Calculated properties

* Ge2I3S2Sb [Cmcm]: rev-vdW-DF2 distance from iodine to the furthest atom in its first coordination sphere 3.362 Å
* Al2B4N5P [Cm], at 1.5 GPa: PBEsol theoretical VBM–CBM gap 0.00 eV
* BiK3 [Fm-3m], pressurized to 2 GPa: PBEsol effective mass of electrons 0.09 m0
* NNaO3 [R32], strained +4.5% in shear between [1-100] and [0001]: PBE theoretical VBM–CBM gap 2.85 eV
* Be3ZnO3Se [Pm]: HSE06@PBE theoretical minimum direct energy gap 1.304 eV
* InO4ScZn [R3m], ε_biax = +2% in the (0001) plane, all other strains zero: LDA (remark: doubtful) hole conductivity effective mass (directional harmonic mean) 0.766 m0
* Cl2EuO2Sn [P4mm]: MACE-MPA-0 (machine-learned potential) single-crystal elastic constant C11 118.7 GPa, single-crystal elastic constant C12 29.07 GPa, single-crystal elastic constant C13 27.43 GPa, single-crystal elastic constant C33 72.69 GPa, single-crystal elastic constant C44 -53.63 GPa
* RuCo2NiSi8 [P4/mmm]: LDA (VWN) near-Fermi-level density of states (DOS, window half-width ≈ 0.4 eV) 0.344 states/eV per atom
* BiAsSeTe2 [R3m]: optB88-vdW theoretical VBM–CBM gap 0.22 eV
* Hf2TaC3 [C2/m]: r²SCAN cell length a 16.82 Å, b 3.231 Å, lattice parameter c 5.596 Å, calculated density 13.29 g cm⁻³, mean nearest-neighbour (NN) spacing 2.273 Å
* S2Si [P42/mnm]: SevenNet-0 (machine-learned potential) volume per atom 18.1 A^3/atom [expt.: S2Si (I-42d): volume = 21.34 Å³/atom (diffraction)]
* Al7InN8 [Cm], uniaxially strained by +0.8% along [100]: PBEsol volume per atom 11.1 A^3/atom